formula & space group & case & observed & theory & remark & result \\
\hline
ScIn$_3$O$_6$ & No. 146 & Cd$_{In}$ (site 2 of 3), 16.7% Cd & - & PBEsol & - & net spin moment of the cell 0.997 μB; largest spin moment on one atom 0.144 μB \\
NaCl-type hafnium carbide (001) surface & - & 6.9 Å film & HfC (Fm-3m): work function = 3.47 eV (298 K) & PBE & - & work function 3.64 eV \\
WCu (110) surface & No. 123 & 14.9 Å film & - & PBE & - & density of states within about 0.2 eV of the Fermi level 0.828 states/eV per atom \\
dihafnium silicide & No. 140 & - & formation enthalpy = -190 kJ/mol (298 K) & r2SCAN & doubtful: it includes the strain energy of another functional's geometry & energy of formation -0.77 eV per atom \\
Nb$_4$AlC$_3$ MAX phase & - & Hf$_{Nb}$ (3-fold site), 12.5% Hf & - & PBEsol & - & density of states within about 0.4 eV of the Fermi level 0.247 states/eV per atom \\
V$_2$CN & No. 123 & - & - & LDA & - & density of states within about 0.4 eV of the Fermi level 0.678 states/eV per atom \\
delafossite LaCuO2 & R-3m & neutral Cu vacancy, under -1.5% of biaxial strain in the (0001) plane (on the ordered crystal's own axes), 28-atom cell & - & PBE & - & mean outward shift of the defect site's first shell of neighbours 0.174 Å; largest shift of a host atom 0.174 Å \\
α-titanium tribromide & - & Ti$_{Br}$[0], 32-atom cell & - & r2SCAN & doubtful: the average over energy may be far from the value at the Fermi level itself, and can even change the other way & density of states within about 0.4 eV of the Fermi level 0.312 states/eV per atom \\
TaGeSi & C2 & (001) surface, 13.3 Å film & - & PBEsol & - & mean distance to the nearest neighbour 2.566 Å; distance between the film's outermost nuclei 11.96 Å; shortest distance between two atoms 2.523 Å \\
Ge & P43212 & (001) surface, 5.3 Å film, hydrogen-capped & - & HSE06 & - & calculated smallest direct gap 2.648 eV \\
TaNb$_3$V$_2$C$_6$ & No. 12 & neutral vanadium-on-Nb antisite defect (site 1 of 2), 36-atom cell, from the pure elements & - & PBEsol & - & defect formation energy 0.39 eV \\
PdNi$_2$ (101) surface & No. 139 & 12.9 Å film & - & LDA & - & work function 4.76 eV \\
ordered W$_{0.5}$Mo$_{0.5}$Te$_2$ & No. 31 & 2D slab, 4 layers & - & r²SCAN+rVV10 & - & work function 4.71 eV \\
diamond cubic silicon & No. 227 & H$_{i}$[0], 32-atom cell, from the pure elements & - & WC & doubtful: it includes the strain energy of another functional's geometry & defect formation energy 1.41 eV \\
C40 TaSi2 & P6222 & (0001) surface, 8.7 Å film & - & PBE & doubtful: it includes the strain energy of another functional's geometry & surface energy 2.38 J/m² \\
Pb3S2Se & Immm & neutral Pb-on-Se antisite, 30-atom cell, from the pure elements & - & PW91 & doubtful: it includes the strain energy of another functional's geometry & defect formation energy 3.13 eV \\
CrBr2Cl & - & sheet & - & r2SCAN & - & largest spin moment on one atom 2.802 μB \\
K$_2$Zn$_2$O$_3$ & No. 14 & - & - & PBE+D3(BJ) & - & volume 15.2 Å³ per atom \\
In3Ga2Al3P8 & Cm & - & - & HSEsol & - & calculated band gap 2.00 eV \\
Na2CdSi & F-43m & (110) surface, 4.9 Å film & - & PBEsol & doubtful: it includes the strain energy of another functional's geometry & surface energy 0.31 J/m² \\
ordered Sn$_{0.375}$Si$_{0.125}$Ge$_{0.5}$ & No. 8 & Al$_{Sn}$ (site 1 of 3), 1 in 12 & - & vdW-DF-cx & doubtful: it includes the strain energy of another functional's geometry & substitution energy 0.03 eV \\
GeSi$_2$O$_6$ & No. 5 & In$_{Ge}$, 1 in 4 & - & PBEsol & - & net spin moment of the cell 1 μB; largest spin moment on one atom 0.089 μB \\
LaNiBN & No. 129 & - & a = 3.73, c = 7.64 Å (diffraction) & LDA & - & lattice constant a 3.698 Å; lattice constant c 7.242 Å; density 7.459 g/cm³; mean distance to the nearest neighbour 1.864 Å; shortest distance between two atoms 1.437 Å \\
Au$_2$ZnSiO$_4$ & No. 164 & v$_{O}$[0] (3-fold site), 32-atom cell & - & PBE & - & mean outward shift of the defect site's first shell of neighbours -0.004 Å; largest shift of a host atom 0.034 Å \\
W2SSe3 & C2/m & - & - & PBE+D3(BJ) & - & lattice constant a 25.88 Å; lattice constant b 3.249 Å; lattice constant c 5.621 Å; β of the conventional cell 102.0 ° \\
Al3PAs2 & P3m1 & - & - & PBE & - & lattice constant a 4.002 Å; lattice constant c 9.805 Å; density 3.197 g/cm³; mean distance to the nearest neighbour 2.433 Å; shortest distance between two atoms 2.390 Å \\
CdCoC$_2$O$_6$ & No. 148 & - & - & PBE & - & energy of formation -1.25 eV per atom \\
tellurantimony (antimony telluride) & - & 2D slab, 1 layer & - & PBE+D3(BJ) & - & cleavage energy 0.47 J/m² \\
Li$_7$Ag$_2$N$_3$ & No. 166 & - & - & PBE & - & bulk modulus 63 GPa \\
Ge$_5$Si (11$\bar{2}$0) surface & No. 156 & 4.0 Å film, hydrogen-capped & - & PBE & - & electron affinity 3.09 eV \\
BiNbS$_2$Se$_2$ & No. 6 & - & - & PET-OMat-S+D3(BJ) (machine-learned potential) & without LO-TO splitting & top optical phonon 387 cm⁻¹ \\
Ti2TaVGe4Si4 & C222 & - & - & PBE & doubtful: it includes the strain energy of another functional's geometry & energy of formation -0.37 eV per atom \\